DFT (r2SCAN) predicts that CoNiS₄ (P2₁/c, monoclinic) has a mean atomic volume of 14.7 Å^3/atom.

DFT (PBE) gives SrLiP (P6₃/mmc, hexagonal) a total magnetic moment per atom of 0.00 Bohr magnetons per atom.

r2SCAN+rVV10 predicts that Ag3VO4 (C2/c) has a mean atomic volume of 14.1 Å^3/atom. In the lab, Ag3VO4 (C2/c) shows a volume of 14.58 Å³/atom (100 K, diffraction).

r2SCAN+rVV10 predicts that Fe₂MgO₄ (P-3m1, trigonal) has a mean atomic volume of 11.1 Å^3/atom. In the lab, Fe2MgO4 (P4122) shows a volume of 9.98 Å³/atom (diffraction).